Simulation summary

Within r2SCAN, CdIn2S4 (Ama2) is found to have a mean atomic volume of 26.2 Å^3/atom. Measurements on CdIn2S4 (Fd-3m) find a volume of 22.48 Å³/atom (diffraction).